First-principles data

Cs2CeO3 (space group Cmc21, #36) by HSE06 → theoretical direct band gap 4.05 eV
GaAl3N4 (space group Pm, #6) by HSE06+D3 → theoretical direct band gap 5.15 eV, theoretical band-gap energy (incl. SOC) 5.15 eV, crystallographic density D_x 4.13 g/cm3, energy relative to competing phases 5 meV/atom [experiment: Al0.75Ga0.25N (alloy, wurtzite, P63mc): band gap = 5.25 eV (film, 300 K, deep-UV photoluminescence); GaAl3N4 (alloy, P63mc): band gap = 5.2 eV (film, doped, 295 K, photoluminescence)]
LiCdAsO4 (space group Pnma, #62) by HSE06 → theoretical direct band gap 4.29 eV, theoretical band-gap energy (incl. SOC) 4.28 eV
Na5Zr2F13 (space group C2/m) by HSE06 → theoretical direct band gap 8.62 eV
MgCdZn2Te4 (space group I-42m) by HSE06 → theoretical direct band gap 2.18 eV, theoretical band-gap energy (incl. SOC) 1.88 eV
Al2TeSe2 (space group I41md) by HSE06 → theoretical direct band gap 3.45 eV
Ag3BiTe3 (space group R-3, #148) by HSE06 → theoretical direct band gap 1.39 eV, theoretical band-gap energy (incl. SOC) 0.68 eV
Zn4B6O12Se (space group I-43m, #217) by HSE06 → theoretical direct band gap 6.25 eV, theoretical band-gap energy (incl. SOC) 6.19 eV [experiment: band gap = 4.42 eV (optical)]
Be2AsN3 (space group Cmc21, #36) by HSE06 → theoretical direct band gap 5.57 eV, theoretical band-gap energy (incl. SOC) 5.16 eV, crystallographic density D_x 4.39 g/cm3, energy relative to competing phases 30 meV/atom
Sr2GaTaO6 (space group I4/m, #87) by HSE06 → theoretical direct band gap 5.74 eV, crystallographic density D_x 7.08 g/cm3, energy relative to competing phases -16 meV/atom
Ag8Zn4Sc3NbF28 (space group P1, #1) by HSE06 → theoretical direct band gap 2.04 eV
Aurivillius-phase SrBi2Ta2O9 (space group Cmc21, #36) by HSE06 → theoretical direct band gap 3.75 eV [experiment: band gap = 3.94 eV (photoconductivity)]
Ag3BO3 (space group R-3c, #167) by HSE06 → theoretical direct band gap 2.36 eV, theoretical band-gap energy (incl. SOC) 2.22 eV
Ca5MnO6 (space group C2/m) by r²SCAN+U → theoretical direct band gap 3.46 eV
Tm4Zr3O12 (space group P-1, #2) by HSE06 (remark: 4f levels left out) → theoretical direct band gap 6.02 eV
Ti2VO4 (space group C2/m, #12) by HSE06 → theoretical direct band gap 2.19 eV, crystallographic density D_x 4.52 g/cm3, energy relative to competing phases 11 meV/atom
Mn2RhTi2S8 (space group C2/m) by r²SCAN → theoretical direct band gap 0.19 eV
MgInCrS4 (space group Imma, #74) by HSE06 → theoretical direct band gap 2.68 eV, theoretical band-gap energy (incl. SOC) 2.48 eV
Mg2Cd2TeSe3 (space group C2) by HSE06 → theoretical direct band gap 2.38 eV, theoretical band-gap energy (incl. SOC) 2.21 eV
NaY(SO4)2 (space group C2/m, #12) by HSE06 → theoretical direct band gap 7.10 eV
Ba3SbBO3 (space group P63/mmc, #194) by HSE06 → theoretical direct band gap 2.44 eV
GeF2 (space group P212121, #19) by HSE06 → theoretical direct band gap 5.60 eV, theoretical band-gap energy (incl. SOC) 5.20 eV
Bi3VO7 (space group P-1, #2) by HSE06 → theoretical direct band gap 3.84 eV
Ac(CN2)Cl (space group P21/m, #11) by HSE06 → theoretical direct band gap 5.42 eV, theoretical band-gap energy (incl. SOC) 5.04 eV
GeAs2Se4 (space group R-3m, #166) by HSE06 → theoretical direct band gap 0.68 eV, theoretical band-gap energy (incl. SOC) 0.62 eV
Ge4TeSe3 (space group R3m) by HSE06 → theoretical direct band gap 0.39 eV, theoretical band-gap energy (incl. SOC) 0.24 eV
LuTa3O9 (space group P21/m) by HSEsol → theoretical direct band gap 4.27 eV, theoretical band-gap energy (incl. SOC) 4.08 eV, crystallographic density D_x 9.77 g/cm3, energy relative to competing phases -3 meV/atom
Fe15O16 (space group P1) by r²SCAN+U → theoretical direct band gap 1.03 eV
cubic perovskite CsCdF3 by HSE06 → theoretical direct band gap 6.71 eV, theoretical band-gap energy (incl. SOC) 5.41 eV
NaAlTe2 (space group I4/mcm, #140) by HSE06 → theoretical direct band gap 2.03 eV, theoretical band-gap energy (incl. SOC) 1.92 eV
clinopyroxene CaZnGe2O6 by HSE06 → theoretical direct band gap 4.65 eV, theoretical band-gap energy (incl. SOC) 4.51 eV
AgIn3As2Te2 (space group P-4m2, #115) by HSE06+D3 → theoretical direct band gap 0.56 eV, theoretical band-gap energy (incl. SOC) 0.39 eV, crystallographic density D_x 5.99 g/cm3, energy relative to competing phases 10 meV/atom